1. hexagonal Ti3OsGa5H in #174, spin polarisation off: r²SCAN volume 14.4 Å³ per atom
2. orthorhombic CaLaRh2Ge2 in #51: r²SCAN volume 21.1 Å³ per atom
3. tetragonal Th2SbN2 in #139: r²SCAN volume 22.8 Å³ per atom; vs experiment: volume 22.25 Å³/atom (diffraction)
4. tetragonal Li2MoO4 in #122: r²SCAN volume 12.4 Å³ per atom; vs experiment: Li2MoO4 (R-3): volume 13.49 Å³/atom (150 K, diffraction)
5. cubic LuOF in #216: HSE volume 12.4 Å³ per atom
6. K3Lu2Cu3S6 in C2/m: r²SCAN volume 22.2 Å³ per atom
7. monoclinic Ba3HfTi2O9 in #8: r2SCAN+rVV10 volume 13.2 Å³ per atom
8. monoclinic LiGe2N3 in #12: r²SCAN volume 9.0 Å³ per atom
9. NeAs4XeO6 in Cm: vdW-DF3-opt2 volume 20.2 Å³ per atom
10. monoclinic ScInSb2O8 in #15: r²SCAN volume 11.9 Å³ per atom
11. NbOsP in Pnma: r²SCAN volume 14.3 Å³ per atom
12. tetragonal KBaBiO4 in #107: r2SCAN+rVV10 volume 16.9 Å³ per atom
13. monoclinic Al2TeSe in #11: r2SCAN+D4 volume 28.6 Å³ per atom
14. tetragonal BaLaSi in #129: GGA-PBE volume 34.3 Å³ per atom
15. trigonal Na3ScV2O8 in #164: r²SCAN volume 13.3 Å³ per atom
16. monoclinic Ba2Ca(O2)3 in #15: r2SCAN+rVV10 volume 15.0 Å³ per atom